First-principles data

Q: What does GGA-PBEsol give for the (001) surface of ZrPt in Cmcm (8.5 Å film)?
A: The average nearest-neighbour interatomic distance is 2.685 Å, the z_max − z_min of the slab's atomic positions is 6.259 Å and the minimum distance between any two atoms is 2.680 Å.

Task: estimate the revPBE result for a (100) slab of HfO₂ (t ≈ 7 Å, outermost O atoms replaced with S).
Answer: work function φ 4.09 eV

Q: What does PW91 give for the (100) surface of PtPdSi in I-4m2 (4.1 Å film)?
A: The work function φ is 5.12 eV.

Task: estimate the GGA-PBE result for B2 CoFe(110) surface in Pm3̄m (8.0-Å-thick slab).
Answer: average nearest-neighbour interatomic distance 2.417 Å, z_max − z_min of the slab's atomic positions 6.074 Å and minimum distance between any two atoms 2.368 Å

Task: estimate the rVV10 result for neutral oxygen at an interstitial site in monoclinic WMoTe₄ in P2₁/m (24 atoms per supercell).
Answer: largest displacement magnitude among host-lattice atoms 1.343 Å

Q: What does LDA give for the (001) surface of Ni3Sn4 in C2/m (9.9 Å film)?
A: The average nearest-neighbour interatomic distance is 2.513 Å, the z_max − z_min of the slab's atomic positions is 8.048 Å and the minimum distance between any two atoms is 2.440 Å.

Task: estimate the GGA-PBE result for orthorhombic SnBi(001) surface in Cmce (9.7-Å-thick slab).
Answer: computed electronic band gap 0.00 eV

Q: What does revPBE+D3 give for trigonal MgCdS₂(112̄0) surface in P3m1 (6.2-Å-thick slab)?
A: The computed electronic band gap is 2.64 eV.

Task: estimate the SevenNet-0 (machine-learned potential) result for orthorhombic Ca₄BiSbO in Cmcm.
Answer: volume 26.6 A^3/atom

Task: estimate the HSE06@PBE result for a (10-10) film of GaAs (about 10 Å thick, with Sb for the outermost As).
Answer: CBM depth below vacuum 3.65 eV

Task: estimate the GGA-PBE result for an indium-on-silicon substitution in alpha-Ti₃C₂Si (substitution level 1/8).
Answer: lattice constant a 3.083 Å, length of lattice vector c 17.89 Å, average distance from the impurity site to the 6 nearest atoms 2.818 Å and relative variation of the volume per atom 1.462 %

Task: estimate the r2SCAN+D3(BJ) result for monoclinic HfTiSe₄ in C2/m.
Answer: average spacing between neighboring layers 6.122 Å

Q: What does PET-OMat-S (machine-learned potential) give for the (10-10) surface of MgSiP2 in R-3m (7.1 Å film)?
A: The E_surf is 0.83 J m-2.

Task: estimate the GGA-PBEsol result for the (101) surface of Pt3Al in I4/mcm (4.5 Å film).
Answer: mean density of states in a window of roughly ±0.2 eV centred on E_F 0.875 states/eV per atom

Q: What does HSE06@PBE give for a two-dimensional (2D) nanosheet of alpha-SnSe in Pnma (2 layers thick)?
A: The CBM depth below vacuum is 3.39 eV.
As measured, SnSe (orthorhombic (GeS-type, Pnma)) has an electron affinity of 4.03 eV ((100) face, photoemission plus optical absorption).

Q: What does GGA-PBEsol give for orthorhombic Li₂CuO₂ in Immm?
A: The E_form is -1.41 eV per atom.
In the lab, it shows a formation enthalpy of -778.2 kJ/mol, or -1.613 eV/atom (powder, 298 K, oxide melt drop solution calorimetry).

Q: What does GGA-PBE give for the (100) surface of V2RuCoSi2 in Pmn21 (3.7 Å film)?
A: The work function φ is 4.65 eV.

Task: estimate the GGA-PBE result for monoclinic Pt₄Si₃Ge in Pm (remark: doubtful: it includes the strain energy of another functional's geometry).
Answer: E_mix (ref. PtSi and PtGe, both Pnma) 5.534 meV/atom

Q: What does r²SCAN give for orthorhombic OsSb₂ in Pnnm?
A: The lattice constant a is 5.966 Å, the cell parameter along the b axis is 6.722 Å, the length of lattice vector c is 3.242 Å, the volumetric mass density is 11.08 g cm⁻³, the average nearest-neighbour interatomic distance is 2.644 Å and the minimum distance between any two atoms is 2.644 Å.
In the lab, it shows a = 5.938, b = 6.696, c = 3.204 Å (298 K, diffraction, on the paper's own axes) and a density of 11.31 g/cm³ (loellingite).

Q: What does GGA-PBEsol give for monoclinic Ga₃As₂Sb in C2?
A: The minimum distance between any two atoms is 2.450 Å.

Task: estimate the GGA-PBEsol result for orthorhombic HfTa₂Ge₂Si₄ in C222.
Answer: mean density of states in a window of roughly ±0.2 eV centred on E_F 0.215 states/eV per atom, Voigt–Reuss–Hill shear modulus 133.2 GPa and polycrystalline Young's modulus (Hill) 317.8 GPa

Q: What does GGA-PBE give for the (10-10) surface of WN in P63mc (7.5 Å film)?
A: The mean density of states in a window of roughly ±0.4 eV centred on E_F is 0.560 states/eV per atom.

Q: What does LDA give for K2NiF4-type Ba₂PbO₄(001) surface (19.9-Å-thick slab)?
A: The CBM depth below vacuum is 2.48 eV.

Q: What does LDA give for a zinc-on-boron substitution in cristobalite-type BPO₄ (x_Zn = 12.5%)?
A: The M_tot per cell is 1 Bohr magnetons and the maximum site-projected spin moment is 0.127 Bohr magnetons.